DFT results

When a (001)-oriented SnOS surface [#198] (slab thickness = 11.5 Å) is calculated with DFT (PBEsol), the ionisation energy is 6.25 eV.
We ran PBE0 on Al6AsP3Sb2 [C2] and found that its calculated energy gap is 2.27 eV.
We ran HSE06@PBE on zinc-blende tin carbide and found that its calculated Eg (direct) is 1.567 eV.
When a (101)-oriented cadmium indium selenide surface [#121] (slab thickness = 10.4 Å) is calculated with PBE+D3 (remark: doubtful: it includes the strain energy of another functional's geometry), the surface energy is 0.60 J m⁻².
When a (11-20)-oriented VSiC₂ surface [#156] (slab thickness = 4.7 Å) is calculated with DFT (PBE), the DOS near EF (about ±0.2 eV) is 0.375 states/eV per atom.
We ran HSE06@PBE on a (100)-oriented film of Mg₃H₂Cl₄ (around 7 Å in thickness, indices relative to the ordered structure's axes, outermost Cl exchanged for Br) and found that its calculated Eg (direct) is 5.448 eV.
When a (101)-oriented bismuth oxyselenide surface [#139] (slab thickness = 7.4 Å) is calculated with DFT (LDA), the surface energy is 0.58 J m⁻².
We ran SevenNet-0 (machine-learned potential) on a neutral In-on-As antisite in indium(III) arsenide (As-rich environment, 32 atoms per supercell) and found that its ΔEf is 1.63 eV.
We ran r2SCAN+D3(BJ) on a (001)-oriented Na₂Be₂O₃ surface [#14] (slab thickness = 4.9 Å) and found that its ionisation energy is 4.92 eV.
When a (100)-oriented BaMgSi surface [#129] (slab thickness = 9.2 Å) is calculated with WC (remark: doubtful: it includes the strain energy of another functional's geometry), the surface energy is 0.81 J m⁻².
When a neutral As vacancy (8-fold site) in ZrAs2 [Pnma] (24-atom cell) is calculated with DFT (r2SCAN), the DOS near EF (about ±0.4 eV) is 0.212 states/eV per atom.
When Cs₁₂O₂Br₅Cl₃ [#155] is calculated with DFT (PBE) (remark: doubtful: it includes the strain energy of another functional's geometry), the E_f is -1.64 eV/atom.
When the neutral N vacancy (site 1 of 3) in HfTi₄C₂N₃ [#8] (30 atoms per supercell) is calculated with DFT (PBE), the average outward displacement of the defect's nearest neighbors is 0.086 Å and the maximum host-atom displacement is 0.126 Å.
We ran DFT (r2SCAN) on Y₂Sc₃Al₂InN₈ [#25] (remark: doubtful) and found that its direction-averaged optical dielectric constant is 7.995 and its zero-frequency electronic refractive index (directional average) is 2.828.
When CeNi₂GaP [#42] is calculated with DFT (PBEsol), the a is 5.627 Å, the b is 5.632 Å, the c lattice constant is 9.559 Å, the ρ is 7.854 g/cm3, the mean nearest-neighbor separation is 2.421 Å and the mean P–neighbor distance (5 nearest neighbors) is 2.288 Å.
We ran DFT (LDA) on a free-standing 2D crystal of Sb₂Se₂Te [#160] (1L) (remark: doubtful) and found that its ionisation energy is 5.69 eV.
We ran PBE0@PBE on InGa₅As₆ [#8] and found that its calculated Eg (direct) is 1.504 eV.
When Nb substituting for Ta (6-fold site) in TaMoN2 [P-6] (11.1% Nb) is calculated with DFT (r2SCAN), the a is 5.170 Å, the c lattice constant is 5.761 Å, the mean distance between the dopant and its 6 nearest neighbours is 2.168 Å and the atomic volume change ΔΩ/Ω0 is 0.026 %.
When InAl₂GaAs₂Sb₂ [#6] is calculated with mBJ, the directionally averaged hole effective mass (harmonic mean) is 0.225 mₑ.
We ran DFT (PBEsol) on a Pb atom occupying a Ba lattice site in cubic barium fluoride [#225] (site fraction 1/8) and found that its ΔE_sub is 4.71 eV.
We ran DFT (PBE) on In₂GaAl₃Sb₆ [#5] and found that its mean Ga–neighbor distance (4 nearest neighbors) is 2.699 Å and its mean In–neighbor distance (4 nearest neighbors) is 2.843 Å.
When substitutional N in carbon [#141] ((001)-oriented, in-plane biaxial strain of -1%, 1 of 32 sites doped) is calculated with GFN1-xTB (tight binding), the calculated width of the largest electronic gap close to EF is 5.572 eV and the calculated gap between the highest occupied and lowest unoccupied levels is 0.000 eV. When undoped C (diamond, Fd-3m) is measured, the band gap is 5.47 eV.
We ran MACE-MPA-0 (machine-learned potential) on the (110) surface of NiCuSe2S2 [P2/m] (8.7 Å film) and found that its surface energy is 0.20 J m⁻².
We ran DFT (PBEsol) on the (010) surface of PdPt5Ge3 [Amm2] (17.3 Å film) and found that its DOS near EF (about ±0.2 eV) is 0.278 states/eV per atom.